Simulation summary

Hf$_{4}$Sr$_{3}$N$_{7}$ (P2$_{1}$/m, monoclinic) was studied in DFT (r2SCAN), where its K$_{0}$ equals 154 GPa. AgSc$_{15}$O$_{40}$Se$_{8}$ (P1, triclinic) was studied in DFT (r2SCAN), where its K$_{0}$ equals 82 GPa. Within DFT (r2SCAN), NaLi8Co12Al15 (Cmmm) is found to have a K$_{0}$ of 60 GPa. Within DFT (r2SCAN), CsCl-type RhHf is found to have a K$_{0}$ of 190 GPa. YCsSiS$_{4}$ (P2$_{1}$2$_{1}$2$_{1}$, orthorhombic) was studied in DFT (r2SCAN), where its K$_{0}$ equals 25 GPa. Within DFT (r2SCAN), W$_{12}$IrAl$_{7}$O$_{48}$ (P1, triclinic) is found to have a K$_{0}$ of 48 GPa. Measurements on GaCuS2 (I-42d) find a bulk modulus of 96 GPa. Within r²SCAN+rVV10, chalcopyrite GaCuS$_{2}$ (I-42d, tetragonal) is found to have a K$_{0}$ of 89 GPa. Sn$_{6}$HfO$_{8}$ (R-3, rhombohedral) was studied in DFT (r2SCAN), where its K$_{0}$ equals 35 GPa. Within DFT (r2SCAN), SrNaHO (Amm2, orthorhombic) is found to have a K$_{0}$ of 51 GPa. Within r²SCAN+rVV10, Ti$_{4}$K$_{2}$O$_{9}$ (C2/m, monoclinic) is found to have a K$_{0}$ of 83 GPa. TlCl3 (Pnnm) was studied in r²SCAN+rVV10, where its K$_{0}$ equals 27 GPa. Within r²SCAN+rVV10, ScSbO$_{3}$ (R-3, rhombohedral) is found to have a K$_{0}$ of 40 GPa. Within r²SCAN+U+rVV10, beta-VLi$_{3}$O$_{4}$ is found to have a K$_{0}$ of 72 GPa. Hf$_{3}$Lu$_{6}$N$_{10}$ (C2/m, monoclinic) was studied in DFT (r2SCAN), where its K$_{0}$ equals 187 GPa. Within r²SCAN+U, GeV2O6 (P-1) is found to have a K$_{0}$ of 153 GPa. MgCuCsTe$_{2}$ (I-4m2, tetragonal) was studied in DFT (r2SCAN), where its K$_{0}$ equals 24 GPa.